Computed values

| crystal | symmetry | system | functional | remark | result | experimental value |
|---|---|---|---|---|---|---|
| C₄Ge₃Ti | P3m1 | constrained to the TiSi₃C₄ lattice | HSE06 | - | calculated minimum direct band gap 2.343 eV | - |
| SSe₃Zn₄ | P3m1 | 1.5 GPa | DD-RSH-CAM | - | calculated minimum direct band gap 3.154 eV | - |
| AlAs₂B₂P | Imm2 | +2% strain along the [010] axis, no transverse cell relaxation | AK13 | - | calculated minimum direct band gap 2.288 eV | - |
| ScAgO2 | P63/mmc | at 16 GPa | GW (G₀W₀@r²SCAN) | - | calculated minimum direct band gap 3.926 eV | - |
| Fr6H2BrCl3 | Cm | +1.5% biaxial strain in the (100) plane | r²SCAN | - | calculated minimum direct band gap 3.083 eV | - |
| Ba₂Bi₂O₂S₃ | C2/m | - | r²SCAN0 | - | calculated minimum direct band gap 3.156 eV | - |
| BiSBr (bismuth sulfobromide) | P2₁/m | +1.6% biaxial strain in (100), no Poisson relaxation | SCAN+rVV10 | - | calculated minimum direct band gap 1.944 eV | BiSBr (Pnma): smallest direct gap 1.97 eV (nanostructure, diffuse reflectance) |
| SnSr₂ | Fm3̄m | 2 GPa | PBEsol+SOC | - | calculated minimum direct band gap 0.307 eV | - |
| Br₃K₂Rb | P3̄m1 | constrained to the RbK₂I₃ lattice | GW (G₀W₀@HSE06) | - | calculated minimum direct band gap 7.085 eV | - |
| CsGaS₂ | R3̄m | - | DD-PBE0 | - | calculated minimum direct band gap 2.943 eV | - |
| Al2NP | Pmc21 | -2% biaxial strain in the (010) plane | mBJ | - | calculated minimum direct band gap 1.445 eV | - |
| CsIrTe2 | P-3m1 | - | HSE06 | - | calculated minimum direct band gap 1.950 eV; G_VRH 29.94 GPa; polycrystalline Young's modulus (Hill) 74.97 GPa; elastic stiffness constant C11 111.2 GPa; elastic stiffness constant C12 34.51 GPa; elastic stiffness constant C13 25.25 GPa | - |
| beta-germanium nitride | P6₃/m | +3.6% [11̄00]/[112̄0] shear strain | CAM-B3LYP | - | calculated minimum direct band gap 6.935 eV | - |
| BaCu₂O₂ | I4₁/amd | 3 GPa | r²SCAN | - | calculated minimum direct band gap 1.692 eV | - |
| CdMgO₄Zn₂ | I4̄m2 | (001)-plane biaxial strain: +1% | HSE06 | - | calculated minimum direct band gap 3.517 eV | - |
| AlInS₂ | I4/mcm | - | LAK | - | calculated minimum direct band gap 0.354 eV | - |
| Na₃S₂Se₂Ta | Fmm2 | - | PBEsol | - | calculated minimum direct band gap 1.800 eV | - |
| BeLi₂SiTe₄ | I4̄ | 2 GPa | HSE06 | - | calculated minimum direct band gap 2.499 eV | - |
| S | P3221 | - | HSE06+D3 | - | calculated minimum direct band gap 3.636 eV | - |
| K₂Li₂SSe | P4mm | - | mTASK | - | calculated minimum direct band gap 6.638 eV | - |
| C₃Sn₂Ti | P6₃mc | - | DD-r²SCANH | - | calculated minimum direct band gap 2.549 eV | - |
| Cd₃MgS₄ | R3m | (101̄0)-plane biaxial strain: -1.5% | HISS | - | calculated minimum direct band gap 2.948 eV; strain energy per atom 3.099 meV per atom; half-trace of the in-plane stress tensor (compression negative) -1.353 GPa | - |
| Ge₄SSeTe₂ | R3m | - | PBEsol | doubtful: the gap is so narrow that the bands may be crossed or inverted | calculated minimum direct band gap 0.823 eV | - |
| KPSr | F4̄3m | - | RS-DDH | - | calculated minimum direct band gap 2.535 eV | - |